DFT results

With SevenNet-0 (machine-learned potential), we obtain for BiSbTe₃ (Cc, monoclinic) (at 1.5 GPa) an atomic volume of 33 Å³ per atom.

Calculations on ZrSiC2 (P3m1) with GGA-PBE yield a calculated band gap of 0.4 eV.

With GGA-PBE, we obtain for Mg₃B₂S₆ (Pnnm, orthorhombic) a m_h* (harmonic average over directions) of 1.213 m0.

Calculations on TiAg (P4/nmm, tetragonal) with PET-OMat-S (machine-learned potential) yield an enthalpy of formation of 0.0 eV atom⁻¹. When it is measured, the formation enthalpy is -3.199 kJ/mol (powder, direct synthesis calorimetry).

With r²SCAN, we obtain for CaCu5-type lanthanum pentanickel (+0.5% biaxial strain in the (0001) plane) a calculated band gap of 0.0 eV. Measurements on unstrained LaNi5 (Haucke compound, P6/mmm) find a band gap of 0 eV (a metal, no gap).

Calculations on Nb4AsP3 (C2) (+3% shear strain between [001] and [010]) with r²SCAN yield an average distance from each atom to its closest neighbor of 2.534 Å, a minimum distance from Nb to its nearest neighbors of 2.514 Å and a maximum first-shell Nb–neighbour separation r_max of 2.610 Å.

With GGA-PBE, we obtain for PtNiGeSi (P2₁/m, monoclinic) (+3% uniaxial strain along [100]) a maximum first-shell Ge–neighbour separation r_max of 2.626 Å and an average strain perpendicular to the loading direction of -1.077 %.

Calculations on Ga₂InB₃N₆ (P3m1, trigonal) with HSE06@PBE yield a calculated band gap of 1.5 eV.